Sc4Ga3N7 (Cm), on the lattice of Sc4In3N7; r²SCAN; calculated band-gap energy: 1.7 eV
HfTiZr2O8 (P-42m), -3% uniaxial strain along [001], other dimensions held; GGA-PBEsol; calculated band-gap energy: 3.4 eV
barium strontium hafnium oxide BaSrHf₂O₆ (#65), +1.5% uniaxial strain along [100]; GGA-PBEsol; calculated band-gap energy: 3.6 eV
ordered Sn₀.₅Ge₀.₅ (#160), +1% biaxial strain in the (0001) plane; GGA-PBE; calculated band-gap energy: 0.0 eV
Ag₂CuSn intermetallic (#156), at 5 GPa; r²SCAN; calculated band-gap energy: 0.0 eV
ordered Sn₀.₁₂₅Si₀.₃₇₅Ge₀.₅ (#215), +2% biaxial strain in the (001) plane, other dimensions held; GGA-PBE; calculated band-gap energy: 0.0 eV
alpha-NaOH (Cmcm), at 6 GPa; GW (G0W0 from PBE); calculated band-gap energy: 6.8 eV
cubic barium zirconium oxide; HSE06@PBE; calculated band-gap energy: 5.0 eV [observed: band gap 4.76 eV (cubic perovskite, UV-visible transmittance)]
zinc-blende aluminum monophosphide (#216), +0.5% biaxial strain in the (110) plane; LDA; calculated band-gap energy: 1.4 eV [observed: unstrained AlP (zincblende, F-43m): band gap 2.52 eV (300 K, indirect)]
lithium vanadium fluoride LiVF₄ (#109); r²SCAN; calculated band-gap energy: 0.6 eV
ScInGa2O6 (P-3m1), -2% biaxial strain in the (10-10) plane; GGA-PBEsol; calculated band-gap energy: 2.2 eV
tetragonal ZrOS (P4/nmm), +2% uniaxial strain along [110]; GGA-PBEsol; calculated band-gap energy: 0.7 eV
MgGeN2 (R-3m), -2% biaxial strain in the (0001) plane; r²SCAN; calculated band-gap energy: 3.2 eV [observed: MgGeN2 (Pna21): band gap 4.28 eV (film, optical transmittance)]
barium silver tin selenide BaAg₂SnSe₄ (#23); HSE06@PBE; calculated band-gap energy: 0.9 eV [observed: band gap 1.42 eV (298 K, diffuse reflectance)]
β-dimagnesium silicide; HSE06@PBE; calculated band-gap energy: 0.6 eV [observed: band gap 0.77 eV (cubic)]
tantalum niobium sulfide Ta₂Nb₄S₁₅ (#8); HSE06@PBE; calculated band-gap energy: 1.1 eV